{"compound": "tetragonal thallium monosulfide", "space_group": "I4/mcm, tetragonal", "method": "r2SCANh", "lattice constant a [Å]": 7.877, "c [Å]": 6.882, "measured": "a = 7.79, c = 6.8 Å (TlSe type (B37), tetragonal, X-ray diffraction)"}
{"compound": "bismuthinite (Bi2S3)", "space_group": "Pnma", "method": "GGA-PBE", "lattice constant a [Å]": 11.852, "cell parameter along the b axis [Å]": 4.020, "c [Å]": 11.184, "measured": "a = 11.322 Å (powder X-ray diffraction, on the paper's own axes)"}
{"compound": "YAu3", "space_group": "Pmmn", "method": "SCAN", "lattice constant a [Å]": 5.012, "cell parameter along the b axis [Å]": 6.120, "c [Å]": 5.065}
{"compound": "Cr2GeC MAX phase", "space_group": "P63/mmc", "method": "rev-vdW-DF2", "lattice constant a [Å]": 2.935, "c [Å]": 11.915, "measured": "a = 2.954, c = 12.08 Å (MAX phase)"}
{"compound": "CsSbSe2", "space_group": "P21/c", "method": "HSEsol", "lattice constant a [Å]": 7.626, "cell parameter along the b axis [Å]": 10.206, "c [Å]": 7.345, "β [degrees]": 101.90}
{"compound": "tetragonal LaOCl", "space_group": "P4/nmm", "method": "r²SCAN", "lattice constant a [Å]": 4.119, "c [Å]": 6.947, "measured": "a = 4.11, c = 6.87 Å (PbFCl type)"}
{"compound": "alpha-quartz GeO2", "space_group": "P3121", "method": "BEEF-vdW", "lattice constant a [Å]": 5.098, "c [Å]": 5.789, "measured": "a = 4.987, c = 5.652 Å (alpha-quartz type, 300 K, diffraction)"}
{"compound": "ZrSeS", "space_group": "P3m1", "method": "r2SCAN-L", "lattice constant a [Å]": 3.742, "c [Å]": 6.234}
{"compound": "NbAu2", "space_group": "P6/mmm", "method": "GGA-PBEsol", "lattice constant a [Å]": 4.622, "c [Å]": 2.728, "measured": "a = 4.63, c = 2.73 Å (diffraction)"}
{"compound": "delta-yttrium(II) hydride", "method": "GGA-PBEsol", "lattice constant a [Å]": 5.154, "measured": "a = 5.205 Å"}
{"compound": "rhombohedral gallium trifluoride", "method": "PBE0", "lattice constant a [Å]": 5.081, "c [Å]": 13.089, "measured": "a = 5, c = 12.97 Å (VF3 type)"}
{"compound": "chalcopyrite zinc silicon diphosphide", "space_group": "I-42d, tetragonal", "method": "GGA-PBE", "lattice constant a [Å]": 5.419, "c [Å]": 10.538, "measured": "a = 5.4, c = 10.441 Å (chalcopyrite, 298 K)"}
{"compound": "rock salt nickel monoxide", "method": "rev-vdW-DF2", "lattice constant a [Å]": 4.162, "measured": "a = 4.177 Å (fcc)"}
{"compound": "CuAlTe2", "space_group": "I-42d", "method": "SCAN", "lattice constant a [Å]": 6.016, "c [Å]": 11.961, "measured": "a = 5.96, c = 11.78 Å (experimental value quoted from Hahn et al.)"}
{"compound": "titanium aluminium carbide 312 MAX phase", "method": "r2SCAN-L", "lattice constant a [Å]": 3.069, "c [Å]": 18.578, "measured": "a = 3.075, c = 18.578 Å (312 MAX phase)"}
{"compound": "EuCdGeS4", "space_group": "Ama2, orthorhombic", "method": "revPBE+D3", "lattice constant a [Å]": 9.996, "cell parameter along the b axis [Å]": 9.893, "c [Å]": 6.440}